1. antiperovskite ZnNi3C, Ga_Zn, 1 in every 8 substituted: r2SCAN+SOC N(E) within ~0.4 eV of EF 0.650 states/eV per atom
2. Ag3KTe2 [C2/m, No. 12]: r2SCAN meta-GGA atomic volume 28.0 Å³ per atom; vs observed: volume 27.66 Å³/atom (diffraction)
3. BiSb3S3Te3 [Pm, No. 6], sheet, layer number N = 1: r2SCAN+D3(BJ) cleavage energy 0.28 J m⁻²
4. Sn2FeHf6 [P-62m, No. 189]: r2SCAN meta-GGA N(E) within ~0.4 eV of EF 0.794 states/eV per atom
5. Au3BaGe [P4/nmm, No. 129]: PET-MAD-S 1.6 (machine-learned potential) VRH shear modulus G 25.40 GPa, Young's modulus E in the Hill approximation 67.62 GPa, C11 82.56 GPa, C12 47.29 GPa, C13 62.24 GPa, C33 109.0 GPa
6. Ti5Se4 [I4/m, No. 87]: AM05 N(E) within ~0.4 eV of EF 0.789 states/eV per atom
7. AgSrTeF(100) [P4/nmm, No. 129], 4.3 Å thick layer: HSE06 hybrid DFT surface energy per unit area 0.42 J m⁻²
8. ZnNi2Co(110) [P4/mmm, No. 123], 7.1 Å thick layer: optPBE-vdW calculated band gap 0.00 eV
9. Ni2Sc [Fd-3m, No. 227], Zn_Ni, 3.12% Zn-doped: HSE03 N(E) within ~0.4 eV of EF 0.563 states/eV per atom
10. InRhIrZr [I-4m2, No. 119], Ni_Ir, 1 in every 8 substituted: GGA-PBEsol ΔE_sub 0.70 eV
11. Pb5Ba3 [Cmcm, No. 63], Ga_Pb (11-fold site), 1 in every 20 substituted: r2SCAN meta-GGA ΔE_sub 0.32 eV
12. Ga2CuPtCa(100) [P4/nmm, No. 129], 8.5 Å thick layer: GGA-PBEsol vacuum work function 4.01 eV
13. Ir2Mg2Si(100) [P4/mbm, No. 127], 9.1 Å thick layer: HSE06 hybrid DFT (remark: doubtful: it includes the strain energy of another functional's geometry) surface energy per unit area 2.02 J m⁻²
14. SnZrTe4(110) [Imma, No. 74], 5.6 Å thick layer: GGA-PBEsol surface energy per unit area 0.30 J m⁻²
15. Cr2NiB2 [P4/mbm], N substituting for B, 1 in 16: GGA-PBEsol N(E) within ~0.4 eV of EF 0.751 states/eV per atom
16. Ba4NaB3N6 [Im-3m, No. 229], P_N, 1 in every 12 substituted: GW (G₀W₀@r2SCAN) calculated largest Eg near the Fermi energy 3.294 eV, calculated HOMO-LUMO gap 3.294 eV
17. Ti2UO6(010) [C2/m, No. 12], 5.6 Å thick layer: PBEsol+U+SOC highest spin moment of any atom 1.536 Bohr magnetons, maximum absolute m_orb over all atomic sites 3.414 Bohr magnetons
18. RbCsS2 [Imm2, No. 44]: r2SCAN+rVV10 enthalpy of formation -1.17 eV per atom
19. InScY6N8 [P2/m, No. 10], V_Y^{0} (site 4 of 4), supercell size: 32 atoms: GGA-PBEsol (remark: doubtful: the moment doesn't fit the electron count, so bands are partly filled on this k-mesh) net magnetic moment of the simulation cell (spin only) 2.329 Bohr magnetons, highest spin moment of any atom 0.243 Bohr magnetons
20. Se2PtS6 [C2/m, No. 12]: rev-vdW-DF2 (remark: doubtful) electron effective mass m* 0.45 m_e
21. In3Se4(110) [C2/m, No. 12], 11.4 Å thick layer: DFT-LDA vacuum work function 4.68 eV
22. La5Ca [P4/mmm, No. 123]: GGA-PBEsol K0 25 GPa
23. TlK2Br3(010) [Immm, No. 71], 16.3 Å thick layer: HSE06 hybrid DFT VBM depth below vacuum 6.13 eV
24. WTa2S5Se [Cm, No. 8]: rVV10 N(E) within ~0.4 eV of EF 0.577 states/eV per atom